Computed values

A15 V3Pt (Pm-3n); DFT (PBEsol); formation energy -0.45 eV per atom
Co1 O2 Zn1 (R-3m), R-3m starting geometry; DFT (PBEsol); density of states within about 0.2 eV of the Fermi level 0.625 states/eV per atom; mean Fermi velocity 1.488 10⁵ m/s; largest spin moment on one atom 2.523 μB; energy relative to the P3m1 structure 66.57 meV/atom
Cl4 In1 Li1, 2D sheet; HSE06 hybrid DFT; ionization potential 9.06 eV
Al3 La3 N2 O6 (Cm), ε_[001] = +1.2%, uniaxial; DFT (PBEsol); hole mass (harmonic mean over directions) 3.832 m_e; energy relative to the unstrained cell 1.016 meV/atom; uniaxial stress, positive in tension 1.942 GPa
layered perovskite distrontium ruthenate (I4/mmm); CHGNet 0.3.0 (machine-learned potential); volume 14.1 Å³ per atom [experiment: volume = 13.75 Å³/atom (diffraction)]
ordered Cd0.5Zn0.5In2O4 (F-43m), (110) plane strained biaxially by +1%; DFT (PBEsol); calculated smallest direct gap 1.087 eV
Au3 Co3 Sn2 (R3m), pressure: 6 GPa; optB88-vdW; net magnetic moment 0.43 μB per atom
ordered Zn2Ge0.5Si0.5O4 (I-4), ε_[100] = +3%, uniaxial; DFT (PBEsol) (remark: doubtful); hole mass (harmonic mean over directions) 2.961 m_e
KAgO (F-43m); DFT (PBE); density 4.681 g/cm³; mean distance to the nearest neighbour 2.658 Å; lattice constant a 6.138 Å; mean distance from the K site to its 4 nearest neighbours 2.658 Å [experiment: KAgO (tetragonal, I-4): density = 4.01 g/cm³ (directly measured density)]
ordered Mg0.5Zn0.5O (P3m1), ε_[0001] = +1.5%, uniaxial; rigid-ion Morse (force field); volume 11.9 Å³ per atom
4H-germanium (P63/mmc), +3% equibiaxial strain in (10-10), other strain components zero; GFN1-xTB (tight binding) (remark: without LO-TO splitting); highest zone-center phonon frequency 210 cm⁻¹ [experiment: unstrained Ge (Fd-3m): highest zone-centre phonon = 301 cm⁻¹ (Raman spectroscopy)]
LaAlSi2O7 (C2); MACE-MPA-0+D3(BJ) (machine-learned potential); lowest optical phonon at the zone centre (negative if imaginary) 93.18 cm⁻¹
As1 Ga1 Sc1 V1 (Pmn21), pressure: 4 GPa; DFT (PBEsol); volume 15.6 Å³ per atom
Cu2 Se4 Ti1 Zn1 (I-42m); SCAN; hole mass (harmonic mean over directions) 1.505 m_e
MnVO3 (R-3); HSE06 hybrid DFT; largest spin moment on one atom 4.041 μB
Al1 B1 P2 (P3m1), (0001) plane strained biaxially by -2%; r2SCAN meta-GGA; lattice constant a 3.438 Å; lattice constant c 18.04 Å; density 2.691 g/cm³; mean distance to the nearest neighbour 2.087 Å; shortest distance from B to its first shell of neighbours 1.978 Å; longest distance from B to its first shell of neighbours 2.084 Å
Sr2ZrRuO6 (I4/m), +1.2% biaxial strain in the (001) plane; r2SCAN meta-GGA; net magnetic moment 0.20 μB per atom
Ag1 Ge1 Zr1 (I4/mmm); rSCAN (remark: doubtful: it includes the strain energy of another functional's geometry); formation energy -0.53 eV per atom
Ga2 In1 O6 Y1 (P-3m1); GW (G0W0@PBE); calculated smallest direct gap 3.686 eV
ordered InSe0.5S0.5, 2D sheet, biaxial in-plane strain ε = +1.5%; DFT (PBEsol) (remark: doubtful); ionization potential 6.11 eV
B3 Fe4 (C2/c); DFT (PBEsol); formation energy -0.39 eV per atom
Ru1 W1 (P-6m2); MACE-MPA-0 (machine-learned potential) (remark: without LO-TO splitting); highest zone-center phonon frequency 103 cm⁻¹
Bi1 I1 W1 (P-6m2); DFT-LDA; density of states within about 0.2 eV of the Fermi level 0.863 states/eV per atom
marcasite-type osmium diantimonide, ε_[100] = -1%, uniaxial; r2SCAN meta-GGA; longest distance from Sb to its first shell of neighbours 3.254 Å; mean transverse strain 0.301 %
LaNi2Ge2 (I4/mmm); DFT (PBEsol); volume 16.9 Å³ per atom
wurtzite aluminum arsenide (P63mc), sheared by +4.5% between the [0001] and [11-20] axes; GW (G0W0@PBEsol); calculated smallest direct gap 2.429 eV [experiment: unstrained AlAs (F-43m): smallest direct gap = 3.1 eV]
Al3 As2 Sb1 (P3m1), ε_[0001] = +1.5%, uniaxial; DFT (PBEsol); volume 25.2 Å³ per atom
O8 Ru3 W1 (P2/m); r2SCAN meta-GGA; density of states within about 0.4 eV of the Fermi level 0.535 states/eV per atom
ordered Sn0.5Si0.5O2 (P63); PBE+D3(BJ); calculated band gap 3.00 eV
ordered In0.25Ga0.75As (P3m1); DFT (PBEsol); calculated band gap 0.00 eV [experiment: In0.25Ga0.75As (alloy, F-43m): band gap = 1.18 eV (film, strained on GaAs, optical measurement)]
tin disulfide (Fm-3m); RPBE; density of states within about 0.2 eV of the Fermi level 0.864 states/eV per atom
HfSnO4 (Cmmm), -0.5% uniaxial strain along [001]; DFT (PBE); lowest optical phonon at the zone centre (negative if imaginary) 117.9 cm⁻¹